{"formula": "β-GaSe", "sg": "P63/mmc", "lab value": "volume = 24.13 Å³/atom (diffraction)", "xc": "r²SCAN+D3(BJ)", "atomic volume [Å^3/atom]": 24.5}
{"formula": "wolframite-type scandium tantalate", "sg": "P2/c", "case": "(001) biaxial strain, ε = -4.5%", "xc": "r2SCAN meta-GGA", "atomic volume [Å^3/atom]": 11.0}
{"formula": "CoMnNa2O3", "sg": "P2_12_12_1", "xc": "PBE+U", "atomic volume [Å^3/atom]": 13.7}
{"formula": "TiSiC2", "sg": "P6_3mc", "case": "-3% uniaxial deformation along [1-100]", "xc": "SevenNet-l3i5 (machine-learned potential)", "atomic volume [Å^3/atom]": 11.7}
{"formula": "cubic perovskite NbSrO3", "sg": "Pm-3m", "lab value": "NbSrO3 (Pnma): volume = 13.07 Å³/atom (diffraction)", "xc": "MACE-MPA-0 (machine-learned potential)", "atomic volume [Å^3/atom]": 13.6}
{"formula": "orthorhombic tridymite (silica)", "sg": "C222_1", "case": "-1% uniaxial deformation along [001]", "lab value": "unstrained SiO2 (C2221): volume = 15.08 Å³/atom (diffraction)", "xc": "non-SCC DFTB (tight binding)", "atomic volume [Å^3/atom]": 13.7}
{"formula": "cuprite cuprous oxide", "lab value": "volume = 12.96 Å³/atom (diffraction)", "xc": "DFT-LDA", "atomic volume [Å^3/atom]": 12.2}
{"formula": "InH2F", "sg": "P4/mmm", "xc": "SCAN", "atomic volume [Å^3/atom]": 15.0}
{"formula": "Cu3Au-type PtNi3", "case": "(001) biaxial strain, ε = +0.75%", "xc": "MEAM (force field)", "atomic volume [Å^3/atom]": 12.0}
{"formula": "NaLaHf2O6", "sg": "P4/mmm", "xc": "GGA-PBE", "atomic volume [Å^3/atom]": 14.0}
{"formula": "CaBeS4", "sg": "P21/c", "xc": "PET-MAD-S 1.6 (machine-learned potential)", "atomic volume [Å^3/atom]": 18.7}
{"formula": "β-copper(I) chloride", "case": "-1.6% uniaxial deformation along [1-100]", "lab value": "unstrained CuCl (P63mc): volume = 21.25 Å³/atom (diffraction)", "xc": "revPBE", "atomic volume [Å^3/atom]": 21.6}
{"formula": "Pb3Pd8Si", "sg": "P-6m2", "case": "at 4 GPa", "xc": "GGA-PBEsol", "atomic volume [Å^3/atom]": 16.3}
{"formula": "ordered MoS1.5Se0.5", "sg": "Pmn2_1", "case": "(010) biaxial strain, ε = +3%", "xc": "PET-MAD-S 1.6+D3(BJ) (machine-learned potential)", "atomic volume [Å^3/atom]": 19.5}
{"formula": "cubic SRO", "lab value": "SrRuO3 (Pnma): volume = 12.08 Å³/atom (diffraction)", "xc": "r2SCAN meta-GGA", "atomic volume [Å^3/atom]": 12.3}
{"formula": "CdAu4La2Ge", "sg": "R-3m", "case": "(10-10) biaxial strain, ε = +2.4%", "xc": "GGA-PBEsol", "atomic volume [Å^3/atom]": 22.5}
{"formula": "Bi2SbNi3O9", "sg": "C2/m", "xc": "PBE+U", "atomic volume [Å^3/atom]": 12.7}
{"formula": "MoTiN2", "sg": "P6_3/mmc", "case": "at 4 GPa", "xc": "r2SCAN meta-GGA", "atomic volume [Å^3/atom]": 9.7}
{"formula": "4H-germanium", "lab value": "Ge (Fd-3m): volume = 22.64 Å³/atom (298 K, diffraction)", "xc": "PET-OMat-S (machine-learned potential)", "atomic volume [Å^3/atom]": 24.0}
{"formula": "Cu2Mg Laves phase", "case": "at 5 GPa", "lab value": "Cu2Mg (Fd-3m) at ambient pressure: volume = 14.42 Å³/atom (diffraction)", "xc": "RPBE", "atomic volume [Å^3/atom]": 14.3}
{"formula": "ordered Sn0.75Si0.25O2", "sg": "C2/m", "xc": "MACE-MPA-0 (machine-learned potential)", "atomic volume [Å^3/atom]": 11.3}
{"formula": "BiVK2O6", "sg": "P4/mmm", "case": "at 4 GPa", "xc": "WC", "atomic volume [Å^3/atom]": 13.0}
{"formula": "Sn3Cd3Zn2O8", "sg": "P4mm", "case": "at 3 GPa", "xc": "vdW-DF-cx", "atomic volume [Å^3/atom]": 13.8}
{"formula": "Cu4SiCO6", "sg": "C2", "case": "at 2 GPa", "xc": "GGA-PBE", "atomic volume [Å^3/atom]": 14.2}
{"formula": "Na2MoSe4", "sg": "P-62m", "xc": "MACE-MPA-0 (machine-learned potential)", "remark": "doubtful: it relaxed to a cell whose proportions differ from the given one's by over 8%", "atomic volume [Å^3/atom]": 22.9}
{"formula": "VRb3F8", "sg": "P6_3mc", "xc": "PBE+U", "atomic volume [Å^3/atom]": 17.8}
{"formula": "Ga3P2Sb", "sg": "P3m1", "case": "-3% biaxial strain in the (0001) plane", "xc": "r2SCAN meta-GGA", "atomic volume [Å^3/atom]": 21.9}
{"formula": "MoTa5C3N3", "sg": "P3m1", "case": "+2% uniaxial deformation along [11-20]", "xc": "GGA-PBEsol", "atomic volume [Å^3/atom]": 10.6}
{"formula": "Ti2N", "sg": "P-3m1", "lab value": "Ti2N (I41/amd): volume = 12.58 Å³/atom (diffraction)", "xc": "GGA-PBEsol", "atomic volume [Å^3/atom]": 12.1}
{"formula": "D022 tantalum trialuminide", "sg": "I4/mmm", "case": "at 4 GPa", "lab value": "TaAl3 (I4/mmm) at ambient pressure: volume = 15.75 Å³/atom (293 K, diffraction)", "xc": "GGA-PBE", "atomic volume [Å^3/atom]": 15.5}
{"formula": "NiPd2Co", "sg": "P4/mmm", "case": "(110) biaxial strain, ε = +1.5%", "xc": "MACE-MPA-0 (machine-learned potential)", "atomic volume [Å^3/atom]": 13.6}
{"formula": "rutile GeO2", "sg": "P42/mnm", "case": "+1.5% uniaxial strain along [001]", "lab value": "unstrained GeO2 (P42/mnm): volume = 9.20 Å³/atom (diffraction)", "xc": "GGA-PBEsol", "atomic volume [Å^3/atom]": 9.5}